C4H5ON2I (P-1): theory against experiment

Volume: calculated: r2SCAN+D3(BJ)-ATM 11.98 Å³/atom; r2SCAN+rVV10 11.62 Å³/atom; rVV10 11.71 Å³/atom; r2SCAN+D3(BJ) 11.84 Å³/atom; PET-MAD-S 1.6+D3(BJ) (machine-learned potential) 11.7 Å³/atom; HSE06+D3 12.29 Å³/atom | experiment: 12.42 Å³/atom (296 K, diffraction)